First-principles data

According to DFT-PBEsol, tetragonal ZnTaNi₂ intermetallic (space group P4/mmm, tetragonal) has an elastic Debye temperature θD of 356.2 K.

According to DFT-PBEsol, triclinic SnPbGePAs (space group P1, triclinic) (remark: doubtful: it relaxed to a cell whose proportions differ from the given one's by over 8%) has an elastic Debye temperature θD of 155.3 K.

According to DFT-HSE06, orthorhombic V₃Pb intermetallic (space group Cmcm, orthorhombic) has an elastic Debye temperature θD of 339.1 K.

According to DFT-PBEsol, tetragonal MgNa₂SiS₄ (space group I-42m, tetragonal) has an elastic Debye temperature θD of 301.6 K.

At the DFT-r2SCAN level, rhombohedral potassium yttrium sulfide (KYS₂) (space group R-3m, rhombohedral) shows an elastic Debye temperature θD of 352.8 K.

According to DFT-PBEsol, tetragonal rubidium lithium mercury telluride (RbLiHgTe₂) (space group I-4m2, tetragonal) has an elastic Debye temperature θD of 140.1 K.

According to DFT-r2SCAN, orthorhombic CN (space group Pnnm, orthorhombic) has an elastic Debye temperature θD of 1777 K.

According to vdW-DF2, orthorhombic lithium magnesium iodide (Li₂MgI₄) (space group Cmmm, orthorhombic) has an elastic Debye temperature θD of 178.8 K.

At the DFT-PBEsol level, tetragonal ZrPd₂In intermetallic (space group P4/mmm, tetragonal) shows an elastic Debye temperature θD of 238.7 K. When ZrPd2In (Fm-3m) is measured, the Debye temperature is 221 K (polycrystal, calorimetric, T^3 term of low-temperature heat capacity in 5 kOe).

At the EAM (force field) level, MoAg (space group R-3m) shows an elastic Debye temperature θD of 258.1 K.

At the PET-OMAD-S (machine-learned potential) level, orthorhombic CSi₄ (space group Imm2, orthorhombic) shows an elastic Debye temperature θD of 656.0 K.

According to DFT-HSE06, monoclinic potassium aluminum telluride (KAlTe₂) (space group C2/c, monoclinic) has an elastic Debye temperature θD of 133.6 K.

At the DFT-PBEsol level, trigonal YGeTaO₆ (space group P312, trigonal) shows an elastic Debye temperature θD of 484.7 K.

At the DFT-PBEsol level, tetragonal ordered Ba₀.₅Sr₀.₅Ca₂PBi (space group I4mm, tetragonal) shows an elastic Debye temperature θD of 190.5 K.

At the DFT-r2SCAN level, orthorhombic Zr₂CrTi₂Mn intermetallic (space group Cmcm, orthorhombic) shows an elastic Debye temperature θD of 295.6 K.

According to HISS, orthorhombic Zr₂NbRh₂ intermetallic (space group Immm, orthorhombic) has an elastic Debye temperature θD of 284.9 K.